Li3As (P63/mmc); GW (G₀W₀@r2SCAN); calculated lowest direct band-gap energy E<sub>dir</sub>: 2.852 eV
A15 IrNb<sub>3</sub>, Bi at the Ir position, substituted fraction x = 1/8; DFT-PBEsol; near-Fermi-level density of states (DOS, window half-width ≈ 0.4 eV): 0.824 states/eV per atom
Au3Ag4In2 (C2/m), (100) surface, 8.8 Å film; DFT (LDA) (remark: doubtful); near-Fermi-level density of states (DOS, window half-width ≈ 0.2 eV): 0.348 states/eV per atom
AgLaSeTe (P2<sub>1</sub>/c, monoclinic), neutral Te-on-Se antisite defect, vs. pure elements, 32 atoms/cell; r2SCAN-L (remark: doubtful: it includes the strain energy of another functional's geometry); E<sub>form</sub>: 0.90 eV
Zn<sub>2</sub>SnCdTe<sub>4</sub> (I-4, tetragonal); DFT (LDA); calculated lowest direct band-gap energy E<sub>dir</sub>: 1.365 eV
monoclinic PbSeO<sub>4</sub>, neutral Pb vacancy, 24-atom host supercell; HSEsol; calculated width of the largest electronic gap close to E<sub>F</sub>: 2.620 eV; calculated E<sub>gap</sub> (HOMO-LUMO): 1.496 eV [experimental value: undoped PbSeO4 (P21/c): band gap = 4.3 eV (powder, diffuse reflectance)]
SnMg<sub>4</sub>Sr<sub>2</sub>Ge<sub>3</sub> (P-4m2, tetragonal), neutral Ge vacancy (5-fold site), 30-atom host supercell; BEEF-vdW; near-Fermi-level density of states (DOS, window half-width ≈ 0.4 eV): 0.241 states/eV per atom
(11-20)-oriented Zn<sub>2</sub>BeSeTe<sub>2</sub> surface (P3m1, trigonal), thickness t = 6.1 Å; DFT-PBEsol; surface formation energy: 0.39 J/m2
hexagonal Mn<sub>3</sub>Ge, Rh at the Ge position, substituted fraction x = 1/6; BEEF-vdW; near-Fermi-level density of states (DOS, window half-width ≈ 0.4 eV): 1.058 states/eV per atom; spin polarization near the Fermi level: -23.68 %; net spin magnetic moment per cell: 59.3 μ_B; maximum local spin moment: 3.322 μ_B
TeAsI (P2<sub>1</sub>/m, monoclinic), 2D slab, 1-layer slab; rVV10; ionization energy: 5.67 eV
(1 0 0)-oriented NiMnSrGe<sub>2</sub> surface (I-4m2, tetragonal), thickness t = 6.2 Å; DFT (r2SCAN); near-Fermi-level density of states (DOS, window half-width ≈ 0.2 eV): 0.514 states/eV per atom; spin polarization near the Fermi level: -4.45 %; maximum local spin moment: 3.894 μ_B
Hf2ZrAuN (P4/mmm); PET-OMat-S (machine-learned potential); Θ<sub>D</sub> (elastic): 305.8 K
PH<sub>4</sub>Br (P4/nmm, tetragonal), neutral Br vacancy, vs. pure elements, 48 atoms/cell; r2SCAN+D3(BJ); E<sub>form</sub>: 4.21 eV
GaTlO<sub>2</sub> (Ima2, orthorhombic); DFT (LDA); electron band mass: 0.52 m_e
(1 0 1)-oriented Ir<sub>2</sub>Ta surface (I4<sub>1</sub>/amd, tetragonal), thickness t = 7.7 Å; r2SCAN+SOC (remark: doubtful: it includes the strain energy of another functional's geometry); surface formation energy: 3.38 J/m2
Ni<sub>5</sub>ZrAs (P4/mmm, tetragonal), neutral Ni vacancy (12-fold site), 28-atom host supercell; optB86b-vdW; near-Fermi-level density of states (DOS, window half-width ≈ 0.4 eV): 0.473 states/eV per atom
tetragonal Ba1 Ge2 Pd1 Si1 (#107), substitutional In on the Ge site, 1 out of 10; SevenNet-0 (machine-learned potential); substitution energy E<sub>sub</sub>: 0.14 eV
Hf2TiCrN4 (I-4m2); DFT (r2SCAN); total magnetic moment per atom: 0.36 Bohr magnetons per atom
Fe3As (P63/mmc), (0001) surface, 4.2 Å film; HSE03 (remark: doubtful: it includes the strain energy of another functional's geometry); surface formation energy: 1.16 J/m2
Ta2Nb5 (R-3m), (0001) surface, 13.3 Å film; hybrid DFT (HSE06); near-Fermi-level density of states (DOS, window half-width ≈ 0.2 eV): 0.992 states/eV per atom
BaNi2As2O8 (R-3); PBEsol+DMFT; largest lasting magnetic moment of any d shell in the paramagnetic regime: 1.868 μ_B; instantaneous d-shell moment (maximum over sites): 1.904 μ_B
FeUC<sub>2</sub> (P4/nmm, tetragonal), Lu at the U position, substituted fraction x = 1/8; DFT-PBEsol; near-Fermi-level density of states (DOS, window half-width ≈ 0.4 eV): 1.148 states/eV per atom
Zn<sub>3</sub>Mg<sub>2</sub>SSe<sub>4</sub> (R3m, rhombohedral), Bi at the Mg position (site 2 of 2), substituted fraction x = 1/8; hybrid DFT (HSE06) (remark: doubtful: it includes the strain energy of another functional's geometry); substitution energy E<sub>sub</sub>: 4.35 eV
(11-20)-oriented Al<sub>3</sub>Cu<sub>4</sub> surface (R3m, rhombohedral), thickness t = 4.1 Å; DFT (r2SCAN) (remark: doubtful); near-Fermi-level density of states (DOS, window half-width ≈ 0.2 eV): 0.340 states/eV per atom
ZrOs3B2 (P6/mmm); MS-B86bl; calculated bandgap energy: 0.00 eV
(11-20)-oriented K<sub>2</sub>FrH<sub>3</sub> surface (P-3m1, trigonal), thickness t = 8.3 Å; hybrid DFT (HSE06); separation of the film's two opposite outermost atomic planes: 7.015 angstrom; shortest interatomic distance: 2.676 angstrom
Zr<sub>3</sub>Ge<sub>2</sub> (P4/mbm, tetragonal), Hf at the Zr position (4-fold site), substituted fraction x = 1/18; OFR2; near-Fermi-level density of states (DOS, window half-width ≈ 0.4 eV): 0.715 states/eV per atom
Zn<sub>6</sub>Cr (I4/mmm, tetragonal), Au at the Zn position (site 1 of 2), substituted fraction x = 1/24; r2SCAN+rVV10; near-Fermi-level density of states (DOS, window half-width ≈ 0.4 eV): 0.352 states/eV per atom; spin polarization near the Fermi level: -1.98 %; net spin magnetic moment per cell: 0.544 μ_B; maximum local spin moment: 3.115 μ_B
(1 1 0)-oriented TlKCl<sub>2</sub> surface (Fm-3m, cubic), thickness t = 5.3 Å; PET-OMat-S (machine-learned potential); surface formation energy: 0.12 J/m2
IrTiLiSi (F-43m, cubic), Mg at the Li position, substituted fraction x = 1/16; HISS (remark: doubtful); net spin magnetic moment per cell: 0.250 μ_B; maximum local spin moment: 0.031 μ_B
(1 0 0)-oriented Ba<sub>5</sub>SSe<sub>4</sub> surface (Immm, orthorhombic), thickness t = 9.2 Å; GAM (remark: doubtful: it includes the strain energy of another functional's geometry); surface formation energy: 0.58 J/m2
(0 1 0)-oriented Si<sub>2</sub>CGe surface (C2/m, monoclinic), thickness t = 3.5 Å; DFT (r2SCAN); near-Fermi-level density of states (DOS, window half-width ≈ 0.2 eV): 0.049 states/eV per atom